Computed values

Task: estimate the DFT (r2SCAN) result for Na$_{2}$(ClO$_{4}$)F [Ima2].
Answer: volumetric mass density 2.42 g/cc, energy above the lowest-energy combination of other phases 93 meV/atom and energy of cohesion 3.14 eV atom⁻¹

Q: What does hybrid DFT (HSE06) give for Ba$_{3}$GeO [Pm$\bar{3}$m]?
A: The theoretical band gap is 0.0 eV.
In experiments on Ba3GeO (orthorhombic inverse perovskite, Pnma), the band gap is 0.58 eV (ceramic, 300 K, diffuse reflectance).

Q: What does DFT (PBE) give for CoIn$_{3}$ [P4$_{2}$/mnm]?
A: The average volume per atom is 21 A^3/atom.
In the lab, it shows a volume of 20.70 Å³/atom (diffraction).

Task: estimate the DFT (PBE) result for Re$_{2}$MnB$_{3}$ [Cmcm] (no spin).
Answer: shear modulus G 136 GPa and Young's modulus (Y) 361 GPa

Q: What does r2SCAN+U give for beta-Mn$_{2}$GeO$_{4}$?
A: The total magnetic moment per atom is 0.0 μB/atom.

Q: What does r2SCAN+rVV10 give for K35F39 [P2/m] (remark: without LO-TO splitting)?
A: The maximum zone-center phonon frequency (no LO-TO splitting) is 576 cm-1.

Q: What does r2SCAN+U+rVV10 give for NiCl$_{2}$ [Imm2]?
A: The total magnetic moment per atom is 0.0 μB/atom.

Q: What does DFT (r2SCAN) give for Y$_{6}$Fe$_{7}$Al$_{5}$ [R$\bar{3}$m]?
A: The volumetric mass density is 5.34 g/cc, the energy of cohesion is 4.38 eV atom⁻¹ and the Fermi-level density of states is 0.749 per eV per atom.